Simulation summary

| Crystal | Space group | Case | Theory | Result | observed |
|---|---|---|---|---|---|
| Cu$_{2}$MoO$_{5}$ (copper molybdenum oxide) | No. 88 | - | r²SCANh | net magnetic moment μ 0.00 μB/atom | - |
| PbTiO4 | Pca21 | - | r²SCAN+rVV10 | net magnetic moment μ 0.00 μB/atom | - |
| ScSn$_{2}$Bi$_{3}$ intermetallic | No. 6 | nonmagnetic calculation | r²SCAN+rVV10 | volumetric mass density 7.64 g/cm³; cohesive energy (E$_{coh}$) 3.35 eV per atom; total density of states (TDOS) at E$_{F}$ 0.158 per eV per atom | - |
| Y$_{3}$AlH$_{4}$ (yttrium aluminum hydride) | No. 123 | (101) facet | r²SCAN | surface formation energy 1.17 J/m² | - |
| CoPd$_{17}$Ge$_{3}$Si$_{6}$ | No. 38 | - | r²SCAN | largest local moment 1.96 Bohr magnetons; magnitude of the spin polarisation of the Fermi-level density of states 0.00 % | - |
| CsRb$_{2}$Al$_{3}$Si$_{14}$ (cesium rubidium aluminum silicide) | No. 148 | - | LAK | V/N 22.4 Å3/atom | - |
| GeIrO$_{3}$ | No. 2 | - | r²SCAN | volumetric mass density 10.04 g/cm³; energy relative to competing phases 83 meV atom⁻¹; cohesive energy (E$_{coh}$) 5.20 eV per atom; total density of states (TDOS) at E$_{F}$ 0.22 per eV per atom | - |
| SrVO$_{3}$ (strontium vanadium oxide) | No. 194 | - | r²SCAN | V/N 11.7 Å3/atom | SrVO3 (Pm-3m): volume 11.32 Å³/atom (diffraction) |
| lithium aluminum ditelluride (LiAlTe$_{2}$) | No. 33 | (010) facet | r²SCAN | surface formation energy 0.35 J/m² | - |
| Nb$_{2}$InSn intermetallic | No. 25 | - | r²SCAN | volumetric mass density 8.49 g/cm³; energy relative to competing phases 131 meV atom⁻¹; cohesive energy (E$_{coh}$) 4.68 eV per atom; total density of states (TDOS) at E$_{F}$ 0.58 per eV per atom | - |
| Ba2SrSn6 | P-31m | - | r²SCAN | K$_{0}$ 37 GPa | - |
| Ti$_{4}$In$_{3}$B$_{2}$ (titanium indium boride) | No. 123 | - | r²SCAN | computed energy band gap 0.00 eV | - |
| FeInHf$_{2}$O$_{6}$ (iron indium hafnium oxide) | No. 14 | - | r²SCAN+U | V/N 13.5 Å3/atom | - |
| Sr4Ru2TeO12 | C2/m | - | r²SCAN | volumetric mass density 5.90 g/cm³; energy relative to competing phases 28 meV atom⁻¹; cohesive energy (E$_{coh}$) 5.06 eV per atom | - |
| Fe$_{4}$Rh$_{3}$Pd intermetallic | No. 229 | - | r²SCAN | heat of formation -0.17 eV per atom | - |
| CoPd$_{2}$ZrO$_{6}$ (cobalt palladium zirconium oxide) | No. 65 | - | r²SCAN+U | V/N 11.6 Å3/atom | - |
| YAu$_{3}$O$_{3}$ (yttrium gold oxide) | No. 12 | - | r²SCAN | net magnetic moment μ 0.00 μB/atom | - |
| FePd3Si2 | P21/m | double counting: fixed, bands: pbesol, kelvin: 600 | PBEsol+DMFT at 600 K with a fixed double counting, paramagnetic | band gap of the paramagnetic state from DMFT 0.0 eV; mass enhancement m*/m from DFT+DMFT 2.17; linear specific-heat coefficient γ (DMFT, per f.u.) 26.3 mJ/(mol K²); maximum persistent local moment μ$_{loc}$ (one Cartesian component, paramagnetic DMFT) 1.10 Bohr magnetons; maximum root-mean-square z component of the instantaneous local moment in DMFT 1.93 Bohr magnetons | - |
| BaCoInO$_{4}$ (barium cobalt indium oxide) | No. 4 | - | r²SCAN+U | V/N 13.2 Å3/atom | - |
| HgBeO2 | P1 | - | r²SCAN+rVV10 | net magnetic moment μ 0.00 μB/atom | - |
| Zn$_{6}$TeSe$_{4}$O$_{5}$(TeO$_{3}$) | No. 4 | - | r²SCAN+rVV10 | net magnetic moment μ 0.00 μB/atom | - |
| MnSb$_{2}$Se$_{5}$ | No. 11 | - | r²SCAN+rVV10 | largest local moment 4.24 Bohr magnetons; volume magnetization μ$_{0M}$ 0.00 T; magnitude of the spin polarisation of the Fermi-level density of states 0.00 %; energetic preference for ferromagnetism over the lowest-lying alternative ordering -18 meV per magnetic atom | - |
| Sb$_{2}$Se$_{2}$S | No. 62 | - | HSE | computed E$_{g}$^dir 1.58 eV | Sb2Se2S (alloy, Pnma): band gap 1.25 eV (nanostructure, optical absorption) |
| SrGa$_{2}$GeN$_{4}$ | No. 36 | - | r²SCAN | heat of formation -0.56 eV per atom | - |